Simulation summary

We ran MACE-MPA-0 (machine-learned potential) on Mo2CoS4 [C2/m] (+0.5% biaxial strain in the (001) plane) and found that its cell volume per atom is 15.4 A^3/atom. In the lab, unstrained Mo2CoS4 (C2/m) shows a volume of 15.82 Å³/atom (diffraction).
We ran DFT (PBEsol) on CdZnHf4O10 [Amm2] and found that its electron band mass is 0.49 m₀.
We ran PET-OMat-S+D3(BJ) (machine-learned potential) on Bi1 Sb1 Se1 Te2 [R3m, rhombohedral] and found that its cell volume per atom is 30.6 A^3/atom.
We ran DFT (PBE) on Cd2 Mg1 O4 Sn1 [P4mm, tetragonal] (pressure: 2.5 GPa) and found that its cell volume per atom is 14.4 A^3/atom.
When Pt1 S4 Sn1 [C2/m, monoclinic] is calculated with GW (G0W0@PBE), the theoretical band gap E_g is 1.38 eV.
We ran PBEsol+D3 on C6 Ge1 Si3 [Cm, monoclinic] (ε_biax = +1% in the (001) plane) and found that its density of states within about 0.2 eV of the Fermi energy is 0.158 states/eV per atom.
We ran DFT (PBEsol) on Ag1 Li1 S1 [Pnma, orthorhombic] and found that its theoretical band gap E_g is 1.65 eV.
When LiInO2 [I41/amd] (+2% uniaxial strain along [001], other dimensions held) is calculated with DFT (PBEsol), the strain energy is 1.135 meV per atom and the uniaxial stress σ (positive in tension) is 1.588 GPa.
When Ba1 Hf1 S3 [P3m1, trigonal] is calculated with r2SCAN meta-GGA, the theoretical band gap E_g is 1.75 eV.
When Ga2 S1 Se1 [P6_3mc, hexagonal] is calculated with HSE06@PBE, the theoretical band gap E_g is 1.95 eV.
We ran DFT (PBE) on a 2D sheet of Mo1 S4 Ta1 and found that its density of states within about 0.2 eV of the Fermi energy is 0.445 states/eV per atom.
When In1 N4 Sc2 Y1 [P2/m, monoclinic] (ε_biax = +1.2% in the (001) plane) is calculated with DFT (PBEsol), the cell volume per atom is 12.5 A^3/atom.
We ran revPBE on Na4 O4 Ru1 [I4/m, tetragonal] and found that its magnetic moment is 0.22 μB/atom.
When Nb1 S3 Se1 Sn1 [P3m1, trigonal] (fixed VSnS3Se cell) is calculated with DFT-LDA, the density of states within about 0.2 eV of the Fermi energy is 0.404 states/eV per atom.
We ran MACE-MPA-0 (machine-learned potential) on Fe2 Ni2 Pd3 Rh1 [Pmmm, orthorhombic] and found that its cell volume per atom is 13.6 A^3/atom.
When L12 TiPt3 [Pm-3m] (+2.4% biaxial strain in the (001) plane, other dimensions held) is calculated with MACE-MPA-0 (machine-learned potential) (remark: without LO-TO splitting), the maximum zone-center phonon frequency (no LO-TO splitting) is 159 cm⁻¹.